Computed values

| compound | space group | case | measured | theory | remark | result |
|---|---|---|---|---|---|---|
| triclinic FeVO3 | P-1, #2 | - | - | r2SCAN+U | - | theoretical energy gap 1.09 eV |
| trigonal Mg6Pd5HfBr36 | P321, #150 | (10-12) facet | - | r2SCAN | - | γ_surf 0.21 J m⁻² |
| monoclinic LiAs3O8 | P21/c, #14 | - | - | HSEsol | - | theoretical direct gap E_g^dir 3.26 eV; bandgap calculated with spin–orbit coupling (SOC) 3.26 eV; calculated density 5.62 g/cm³; energy relative to competing phases 39 meV atom⁻¹ |
| Cu11Au7Si2 | C2/m | - | - | r2SCAN | - | calculated density 12.91 g/cm³; energy relative to competing phases 36 meV atom⁻¹; cohesive energy 3.83 eV/atom; N(E_F) 0.29 per eV per atom |
| orthorhombic Y4Ni3Si | Pmm2, #25 | - | - | r2SCAN | - | calculated density 5.60 g/cm³; energy relative to competing phases 30 meV atom⁻¹; cohesive energy 4.90 eV/atom; N(E_F) 0.69 per eV per atom |
| monoclinic Cu2Ni2VW3O16 | P2, #3 | - | - | r2SCAN | - | ΔE_f -1.84 eV/atom |
| Ba4Zn2O | P4/mmm | (001) surface | - | r2SCAN | on the BaO side of (001), N next to Ba, H to O | E_ads(dissociated NH3, adjacent fragments, r2SCAN) -0.66 eV |
| BaGeN2 | Cmce | (010) surface, against: water | - | r2SCAN+rVV10 | - | semilocal IP 2.07 eV; electron affinity (semilocal DFT) -0.64 eV |
| orthorhombic bismuth selenide | - | - | volume = 28.11 Å³/atom (diffraction) | r2SCAN | - | atomic volume 29.8 Å^3/atom |
| monoclinic La2BC | C2/m, #12 | (40-3) facet | - | r2SCAN | - | γ_surf 0.86 J m⁻² |
| Co2Mn4O11 | P-1 | - | - | r2SCAN+U | - | magnetic moment per atom 0.00 μB/atom |
| tetragonal BaCo2P2 | I4/mmm, #139 | no spin | - | r2SCAN | - | calculated density 6.00 g/cm³; cohesive energy 4.49 eV/atom; N(E_F) 0.991 per eV per atom |